Computed values

When LaNiC2 (Amm2) is calculated with AM05, the vL is 6.16 km s⁻¹, the shear wave velocity is 3.51 km s⁻¹ and the Debye temperature θD is 485 K. In experiments on it, the Debye temperature is 445 K (orthorhombic Amm2, calorimetric, low-temperature specific heat). When TlGaTe2 (thallium gallium telluride) (I4/mcm, tetragonal) is calculated with r2SCAN+D3, the vL is 2.64 km s⁻¹, the shear wave velocity is 1.52 km s⁻¹ and the Debye temperature θD is 159 K. When it is measured, the Debye temperature is 155 K (TlSe type). We ran optB86b-vdW on PdIn (Pm-3m, cubic) and found that its vL is 3.96 km s⁻¹, its shear wave velocity is 1.70 km s⁻¹ and its Debye temperature θD is 217 K. We ran AM05 on LuCoC2 (Amm2, orthorhombic) and found that its vL is 5.90 km s⁻¹, its shear wave velocity is 3.37 km s⁻¹ and its Debye temperature θD is 495 K. When LuCoC2 (Amm2) is measured, the Debye temperature is 444 K (orthorhombic CeNiC2-type, calorimetric, low temperature specific heat). When Y2Fe14B (P42/mnm, tetragonal) is calculated with r2SCAN+rVV10, the vL is 6.09 km s⁻¹, the shear wave velocity is 3.40 km s⁻¹ and the Debye temperature θD is 476 K. Experiment gives Y2Fe14B (P42/mnm) a Debye temperature of 429 K (298 K). When altaite (lead telluride) is calculated with LAK, the vL is 3.00 km s⁻¹, the shear wave velocity is 1.75 km s⁻¹ and the Debye temperature θD is 168 K. Experimentally, PbTe (Fm-3m) has a longitudinal speed of sound of 2900 m/s (NaCl type), a transverse speed of sound of 1600 m/s (NaCl type) and a Debye temperature of 125 K (cubic, single crystal). We ran optB86b-vdW on Nb3Ir (Pm-3n) and found that its vL is 5.67 km s⁻¹, its shear wave velocity is 3.01 km s⁻¹ and its Debye temperature θD is 386 K. In experiments on it, the Debye temperature is 377 K (calorimetric, specific heat). When PdGa (P213) is calculated with BEEF-vdW, the vL is 4.30 km s⁻¹, the shear wave velocity is 2.20 km s⁻¹ and the Debye temperature θD is 293 K.